* Cs2ThBr5I (I4mm), +1.6% uniaxial strain along [100]: r²SCAN mean atomic volume 43 Å^3/atom
* HfZrS3Te (Cm), -1.5% biaxial strain in the (100) plane: r²SCAN+D3(BJ) mean atomic volume 25 Å^3/atom
* Cr3Si (Pm-3n), -3.6% biaxial strain in the (001) plane: HSE06 mean atomic volume 10 Å^3/atom [measured: unstrained Cr3Si (Pm-3n): volume = 11.81 Å³/atom (diffraction)]
* SrLiAuGeS2Se2 (P1): AM05 mean atomic volume 24 Å^3/atom
* CdSb2 (I4122), -0.75% biaxial strain in the (110) plane: GGA-PBEsol mean atomic volume 30 Å^3/atom
* ordered In0.25Ga0.75As0.5Sb0.5 (Amm2): PET-OMAD-S (machine-learned potential) mean atomic volume 27 Å^3/atom
* LaGeN2F (Cmcm), -1.6% uniaxial strain along [100]: PBEsol+D3 mean atomic volume 15 Å^3/atom
* AgZnInSe3 (Cm): SevenNet-0+D3(BJ) (machine-learned potential) mean atomic volume 26 Å^3/atom
* PtAgCu (I4mm): r²SCAN mean atomic volume 15 Å^3/atom
* SiP (silicon phosphide) (R3m): r²SCAN+rVV10 mean atomic volume 20 Å^3/atom [measured: SiP (Cmc21): volume = 20.64 Å³/atom (293 K, diffraction)]
* MgSc2In (P4/mmm): SG4 mean atomic volume 22 Å^3/atom
* Mn3HgTe4 (R3m): MACE-MPA-0 (machine-learned potential) (remark: not the ground state) mean atomic volume 34 Å^3/atom
* Cs2PtS2 (Immm): r²SCAN+SOC mean atomic volume 29 Å^3/atom
* NbWCN (Pmn21): r²SCAN mean atomic volume 11 Å^3/atom
* ordered Mg0.5Zn0.5KF3 (Fm-3m): LDA mean atomic volume 12 Å^3/atom
* MgBi4O8 (P-1), +2% biaxial strain in the (001) plane: r²SCAN+D3(BJ)-ATM mean atomic volume 15 Å^3/atom